{"formula": "In2Al2N3P", "sg": "Cm", "xc": "DFT (PBEsol)", "remark": "without LO-TO splitting", "highest phonon wavenumber at q = 0 (without LO–TO splitting) [cm-1]": 671}
{"formula": "Pb3Ge2S2Se3", "sg": "R3m", "xc": "HSE06 hybrid DFT", "electron effective mass m* [m_e]": 0.20}
{"formula": "YRhIn2", "sg": "Cmcm", "case": "-0.8% isotropic strain within the (100) plane", "xc": "HSE06 hybrid DFT", "mean atomic volume [Å^3/atom]": 21.5}
{"formula": "Nb2RuAg", "sg": "P4/mmm", "xc": "DFT (PBEsol)", "Debye temperature from elastic constants [K]": 372.3}
{"formula": "silicon(IV) oxide (SiO2)", "sg": "P2_1/c", "xc": "non-SCC DFTB (tight binding)", "mean atomic volume [Å^3/atom]": 13.3, "measured": "SiO2 (P3221): volume = 12.56 Å³/atom (diffraction)"}
{"formula": "InFeF6", "sg": "P-1", "case": "-1.5% uniaxial deformation along [11-20], cell otherwise fixed", "xc": "r2SCAN meta-GGA", "total magnetic moment per atom [μB/atom]": 0.00}
{"formula": "gamma′-Ni3Al", "sg": "Pm-3m", "xc": "PET-OMat-S (machine-learned potential)", "wavenumber of the lowest-lying optical phonon at the Brillouin zone centre (negative if imaginary) [cm-1]": 205.6}
{"formula": "TiPdAg2", "sg": "Pmmn", "xc": "SCAN", "remark": "doubtful: it includes the strain energy of another functional's geometry", "formation energy [eV atom⁻¹]": -0.23}
{"formula": "Fr4ZnP2", "sg": "R-3m", "xc": "rVV10", "mean atomic volume [Å^3/atom]": 44.5}
{"formula": "TiVTa2O8", "sg": "Imm2", "xc": "MACE-MPA-0 (machine-learned potential)", "K_0 [GPa]": 181}
{"formula": "calcium wolframate (CaWO4)", "sg": "I4_1/a", "xc": "DD-r2SCANH", "theoretical E_gap [eV]": 7.03}
{"formula": "Mg2Zn3HgO6", "sg": "C2", "xc": "r2SCAN meta-GGA", "mean atomic volume [Å^3/atom]": 10.4}